| Compound | Space group | System | experiment | Functional | Remark | Result |
|---|---|---|---|---|---|---|
| hexagonal WP (tungsten phosphide) | P63/mmc | - | WP (Pnma): volume = 14.39 Å³/atom (diffraction) | PBEsol | - | V/N 14.2 Å3/atom |
| LiZnP | F-43m | -1.5% uniaxial strain along [001], other dimensions held | - | GW (G0W0@PBEsol) | - | theoretical min. direct gap 2.421 eV |
| MoP | P-6m2 | at 6 GPa | MoP (P-6m2) at ambient pressure: highest zone-centre phonon = 409 cm⁻¹ (single crystal, Raman at room temperature) | PBEsol | without LO-TO splitting | highest optical phonon frequency at Γ 430 cm⁻¹ |
| cubic NbV | Pm-3m | - | NbV (alloy, Im-3m): bulk modulus = 153.8 GPa (from elastic constants measured by in-situ neutron diffraction) | revPBE | - | bulk modulus B0 168 GPa |
| galena (lead sulfide) | - | - | volume = 26.15 Å³/atom (diffraction) | PBEsol | - | V/N 25.7 Å3/atom |
| tetragonal ScAlN2 | P-4m2 | biaxial ε∥ = +1.5%, (100) plane | - | WC | - | theoretical band gap 2.11 eV |
| trigonal Al6P5N | P31m | - | - | PET-OMAD-S (machine-learned potential) | - | isotropic shear modulus μ (Hill approximation) 42.59 GPa; Hill Young's modulus EH 111.0 GPa; highest Γ-point phonon frequency of the simulation cell 594.0 cm⁻¹; E_mix (ref. AlN and AlP, both P63mc) 72.98 meV per atom; νH 0.303; Vickers hardness HV from an empirical formula 6.431 GPa |
| cubic RbNa3Br4 | Pm-3m | - | - | PBEsol | - | V/N 30.7 Å3/atom |
| cubic TaRu2Ga | Fm-3m | fixed TaNi2Ga cell | - | WC | - | density of states N(E) averaged over approximately EF ± 0.2 eV 0.049 states/eV per atom |
| Nb (niobium) | - | (001) plane strained biaxially by +1.5%, remaining dimensions unchanged | - | PBEsol | - | (ρλ)_ab 3.952 10⁻¹⁶ Ω m²; ρλ along the c-axis 3.881 10⁻¹⁶ Ω m²; average in-plane stress (σxx + σyy)/2 (tensile > 0) 5.745 GPa |
| hexagonal ReP2 | P63/mmc | - | - | PET-OMAD-S (machine-learned potential) | - | softest optical mode frequency at q = 0 (negative if unstable) 38.29 cm⁻¹ |
| rock-salt calcium sulfide | Fm-3m | biaxial ε∥ = -0.8%, (111) plane | unstrained CaS (Fm-3m): volume = 23.03 Å³/atom (diffraction) | PET-OMat-S (machine-learned potential) | - | V/N 23.1 Å3/atom |
| rock-salt cesium fluoride | - | - | C44 = 7.58 GPa (rocksalt), Poisson's ratio = 0.318 (Voigt-Reuss-Hill average of Haussühl's measured elastic constants), Debye temperature = 245 K (from measurements near half the Debye temperature) | PBEsol | - | elastic stiffness constant C44 7.68 GPa; νH 0.316; speed of sound (longitudinal, polycrystalline) 2.919 km s⁻¹; vt (polycrystal) 1.515 km s⁻¹; Debye temperature derived from elastic moduli 169.4 K |
| Cu2O | Pn-3m | +1.5% biaxial strain in the (001) plane, other dimensions held | unstrained Cu2O (Pn-3m): band gap = 2.17 eV (0 K) | LDA | - | theoretical min. direct gap 0.488 eV |
| zinc-blende CdTe | F-43m | +1.5% biaxial strain in the (001) plane | unstrained CdTe (F-43m): hole mass = 0.72 m_e | PW91 | - | directionally averaged hole effective mass (harmonic mean) 0.135 m_0 |
| delafossite silver indium oxide | R-3m | - | highest zone-centre phonon = 614 cm⁻¹ (3-layer polytype, powder, Raman) | PBEsol | without LO-TO splitting | highest optical phonon frequency at Γ 601 cm⁻¹ |